| compound | space group | expt. | functional | lattice constant a [Å] | lattice constant c [Å] |
|---|---|---|---|---|---|
| NbSiAs | P4/nmm | a = 3.491, c = 7.899 Å | DFT-PBEsol | 3.475 | 7.876 |
| ordered Al₀.₇₅In₀.₂₅ | I4/mmm, no. 139 | - | DFT-PBEsol | 4.115 | 8.818 |